Ac4N2O3 (C2/m, No. 12); hybrid DFT (HSE06); computed band gap 2.5 eV
Rb6OTe2 (Fm-3m); DD-r2SCANH; computed band gap 3.1 eV
Cd4PbTe5 (Imm2, No. 44); DD-r2SCANH; computed band gap 2.0 eV
TiAgF6 (P-1), +1.5% biaxial strain in the (001) plane, other dimensions held; HISS; computed band gap 3.9 eV
Nb2NaKO6 (Pm, No. 6); r2SCAN+D3(BJ); computed band gap 2.4 eV
Sn4HgCd3S4 (Cm, No. 8); hybrid DFT (HSE06); computed band gap 0.0 eV
In3NP2 (Imm2, No. 44); r2SCAN+D3(BJ); computed band gap 0.0 eV
chalcopyrite AlAgSe2 (I-42d, No. 122), uniaxially strained by +2% along [001]; B1WC; computed band gap 2.2 eV; vs expt.: unstrained AlAgSe2 (I-42d): band gap 2.55 eV
Sc2MgGeO6 (R3, No. 146), lattice fixed to that of MgSc2SnO6; evGW0@r2SCAN; computed band gap 6.3 eV
AgBiOSe (P4/nmm), -3% biaxial strain in the (110) plane; DFT-PBEsol; computed band gap 0.2 eV; vs expt.: unstrained AgBiOSe (P4/nmm): band gap 0.95 eV (powder, diffuse reflectance)
VO2F (Imma, No. 74); r2SCAN+SOC; computed band gap 0.6 eV
MnCr2S4 (P-1); HSEsol (remark: doubtful); computed band gap 2.0 eV
CdKClBr2 (P21/m, No. 11), lattice fixed to that of RbCdClBr2; ωB97X; computed band gap 8.7 eV
K2CuIrH6 (P-3m1), +0.5% biaxial strain in the (0001) plane; evGW0@PBEsol; computed band gap 3.7 eV
La2MgNa (Pmm2, No. 25); DFT-PBEsol; computed band gap 0.0 eV
InPO4 (Cmcm, No. 63), lattice fixed to that of BiPO4; hybrid DFT (HSE06); computed band gap 2.5 eV; vs expt.: unstrained InPO4 (orthorhombic, Cmcm): band gap 4.5 eV